Q: What does DFT (r2SCAN) give for BaO2 in Cmcm (remark: without LO-TO splitting)?
A: The top zone-centre optical mode is 885 1/cm.
Measurements on BaO2 (I4/mmm) find a highest zone-centre phonon of 843 cm⁻¹ (powder, Raman).